Mg₃CaO₄ (Pmmm, orthorhombic); HSE06; calculated minimum direct band gap: 5.728 eV
BiMoN3 (Cmcm); M06-SX; calculated bandgap: 1.25 eV
YCu4Ag (F-43m); GAM; density of states within about 0.2 eV of the Fermi energy: 0.605 states/eV per atom
Cd₂Ni₃Si (R3̄m, rhombohedral); PBEsol; lowest zone-center optical phonon frequency (negative if imaginary): 108.6 1/cm
NbRuMo₂ (P4/mmm, tetragonal); HSE06; K0: 271 GPa
PtSe₂ (Fd3̄m, cubic), lattice parameters set to PtS₂ values; HSE06; calculated bandgap: 0.76 eV; vs lab value: PtSe2 (1T, P-3m1): band gap = 0.62 eV (film, bilayer, scanning tunneling spectroscopy)
Mo₂B (P3̄1m, trigonal); PET-MAD-S 1.6 (machine-learned potential); c44: 182.6 GPa; ω_max(Γ) of the simulation cell: 739.0 1/cm; Poisson's ratio (Voigt–Reuss–Hill average): 0.265; polycrystalline P-wave velocity: 7.149 km/s; shear sound speed (polycrystalline): 4.045 km/s; Debye temperature from elastic constants: 568.0 K; vs lab value: Mo2B (I4/mcm): Debye temperature = 478 K (calorimetric, low-temperature specific heat)
Al₄PAs₃ (Pm, monoclinic); r2SCAN; K0: 80 GPa
Zr₂TiTe₆ (R3̄, rhombohedral); LDA; density of states within about 0.2 eV of the Fermi energy: 0.448 states/eV per atom
In₂Al₃N₅ (R3̄m, rhombohedral), at 7.5 GPa; HSE06; calculated bandgap: 3.80 eV
SrMg₄Sc (F4̄3m, cubic); PBEsol; volume per atom: 26.3 Å³/atom
Cd₈SeTe₇ (P4̄2m, tetragonal), lattice parameters set to Hg₈SeTe₇ values; GW (G0W0@r2SCAN); calculated bandgap: 1.56 eV
GaAl3N2Bi2 (Cmm2), on the lattice of GaAl3N2Sb2; MN15-L; density of states within about 0.2 eV of the Fermi energy: 0.218 states/eV per atom
Zn₄S₂SeTe (Pm, monoclinic); PBEsol+D3(BJ); heat of formation: -0.61 eV atom⁻¹
Fe5Al4Si (P4/mmm), -1.5% biaxial strain in the (110) plane; PBEsol+DMFT; largest long-lived d-shell local moment in the paramagnetic state: 0.524 μ_B; maximum instantaneous local moment of a d shell: 1.691 μ_B; mass enhancement m*/m: 1.575
MgCd₅ZnTe₇ (R3m, rhombohedral); PBEsol (remark: doubtful); average ε∞: 8.447; static refractive index n(0) averaged over directions: 2.906
ZrVW₄ (F4̄3m, cubic), lattice parameters set to ZrNbW₄ values; HSE06; density of states within about 0.2 eV of the Fermi energy: 0.434 states/eV per atom
Sn3Pb5O12 (P1); MACE-MPA-0 (machine-learned potential); volume per atom: 15.6 Å³/atom
CsPb₂F₅ (I4/mmm, tetragonal), -1.6% [100] uniaxial strain; DD-r2SCANH; calculated bandgap: 6.41 eV
LiO2Cl (Cmcm), at 2 GPa; GW (G0W0@HSE06); calculated bandgap: 6.74 eV
Sc₃In₄Si₂ (P6̄2m, hexagonal); PBEsol; c33: 110.7 GPa; c44: 30.74 GPa; Poisson's ratio (Voigt–Reuss–Hill average): 0.347; polycrystalline P-wave velocity: 4.402 km/s; shear sound speed (polycrystalline): 2.131 km/s; Debye temperature from elastic constants: 260.4 K
ZnMoO₄ (I4₁/a, tetragonal), at 8 GPa; PBEsol; volume per atom: 10.1 Å³/atom; vs lab value: ZnMoO4 (P-1) at ambient pressure: volume = 14.27 Å³/atom (diffraction)
ZrTe₂ (R3̄m, rhombohedral), under biaxial strain of +1% in the (0001) plane, other dimensions fixed; rVV10; lowest zone-center optical phonon frequency (negative if imaginary): 92.67 1/cm
Pb3Sn2SeTe4 (I4mm), at 3 GPa; PET-OMat-S (machine-learned potential); volume per atom: 31.3 Å³/atom